DFT results

According to TPSS, B2NAs (space group No. 160) has a density of states N(E) averaged over approximately EF ± 0.2 eV of 0.052 states/eV per atom.
According to PBE, TiCrCSi (space group No. 160) (at a pressure of 6 GPa) has a lattice parameter along the a axis of 2.925 Å, a cell length c of 18.71 Å, a ρ of 5.030 g cm⁻³ and an average nearest-neighbor distance of 2.134 Å.
According to LDA (VWN), MgMnF4 (space group No. 65) (under uniaxial strain of +2% in the [010] direction) has a magnetic moment of 0.83 Bohr magnetons per atom.
At the PBEsol level, ordered Cd0.25Zn0.75O (space group No. 8) ((100)-plane biaxial strain: -1%) (remark: doubtful: the gap is so narrow that the bands may be inverted) shows a conduction-band effective mass of 0.06 m_e.
At the PBEsol level, a sheet of Cu2MnBr6 (on the lattice of Cu2ReBr6) shows a magnetic moment of 0.33 Bohr magnetons per atom.
According to PET-OMAD-S (machine-learned potential), GaB12C2 (space group R-3m) has a Hill-averaged shear modulus GH of 181.5 GPa, a Hill-averaged Young's modulus of 416.0 GPa, a single-crystal elastic constant C11 of 479.1 GPa, a single-crystal elastic constant C12 of 107.1 GPa, a single-crystal elastic constant C13 of 16.89 GPa and a single-crystal elastic constant C33 of 524.7 GPa.
At the PET-MAD-S 1.6 (machine-learned potential) level, ZrGe2N4 (space group No. 160) shows a mean atomic volume of 11.3 Å³ per atom.
According to PBE+D3(BJ), NbTaSe2Te2 (space group No. 187) (at a pressure of 3 GPa) has a calculated VBM–CBM gap of 0.00 eV.
At the r²SCAN+rVV10 level, Cu3TaSe4 (copper tantalum selenide) (space group No. 215) shows a bulk modulus of 41 GPa.
At the HSEsol level, a two-dimensional (2D) nanosheet of Bi2ScIn3Sb2Te12 (remark: doubtful) shows an ionization energy of 5.51 eV.
At the PBEsol level, PtCu (space group P4/mmm) (at 6 GPa) shows a calculated VBM–CBM gap of 0.00 eV.
According to PBE, Sn2GeC (space group No. 115) has a formation enthalpy of 0.63 eV/atom.
According to SevenNet-l3i5 (machine-learned potential), KAgH2O2 (space group No. 38) (remark: without LO-TO splitting) has a top zone-centre optical mode of 3686 1/cm.
According to LAK, Ca2TeO5 (space group No. 15) (lattice parameters set to Pb2TeO5 values) has a calculated Eg^dir of 2.894 eV.
According to MACE-MPA-0 (machine-learned potential), TiCd (space group No. 129) has a mean atomic volume of 19.2 Å³ per atom. Experiment gives it a volume of 18.88 Å³/atom (diffraction).
According to PBE, LaMnGe3 (space group No. 194) has a maximum spin magnetic moment on a single atom of 2.310 μ_B.